PBEsol+DMFT run on ε-Fe₃Ge finished: largest long-lived d-shell local moment in the paramagnetic state = 1.586 μB, largest instantaneous d-shell moment m_inst = 2.244 μB, quasiparticle mass enhancement 1/Z = 4.026
r2SCAN run on tetragonal Ti₄N₃ (I4/mmm, no. 139), at 5 GPa finished: theoretical energy gap = 0.00 eV
LDA run on hexagonal Ti₂FeN (P6₃/mmc, no. 194) (remark: doubtful) finished: VRH shear modulus G = 82.12 GPa, modulus of elasticity (Hill average) = 220.8 GPa, C11 = 429.4 GPa, C12 = 136.1 GPa, C13 = 142.7 GPa, C33 = 429.8 GPa
HSE06 run on trigonal Al₃PAsSb (P3m1, no. 156) finished: theoretical energy gap = 1.04 eV
BEEF-vdW run on tetragonal Nb₃Au₅ (P4/mmm, no. 123) finished: reflectivity at 589 nm = 56.36 %, n at 589 nm = 3.462, imaginary refractive index (589 nm) = 3.438, n at 193 nm = 1.775, imaginary refractive index (193 nm) = 2.260
r2SCAN run on orthorhombic GaAlBP₃ (Imm2, no. 44), using the InAlBP₃ cell parameters finished: mean NN distance = 2.268 Å, mean distance d_avg of the 4 nearest atoms from the Ga site = 2.380 Å
HISS run on ZrPdSi (Pnma) finished: average volume per atom = 16.2 A^3/atom
PBEsol run on cubic LuIn₃ (Pm-3m, no. 221) finished: average volume per atom = 23.1 A^3/atom; vs experimental value: volume = 23.59 Å³/atom (diffraction)
LDA run on tetragonal Sr₂CoH₅ (I4mm, no. 107) finished: C13 = 25.49 GPa, C33 = 109.7 GPa, C44 = 29.28 GPa, ν (Hill average) = 0.239, aggregate compressional wave velocity V_P = 4.814 km/s, v_t (polycrystal) = 2.818 km/s
HSE06 run on triclinic Zr₃Au₃Zn₃Al₂Ga (P-1, no. 2) finished: average DOS within approximately ±0.4 eV of the Fermi level = 0.407 states/eV per atom
BEEF-vdW run on orthorhombic Zr₃Rh₂PdAlIn₂ (Amm2, no. 38), (001) in-plane biaxial strain of +2% finished: average DOS within approximately ±0.2 eV of the Fermi level = 0.568 states/eV per atom
HSE06 run on Bi2TeO6 (Cmce), +1% uniaxial strain along [010] finished: theoretical energy gap = 2.79 eV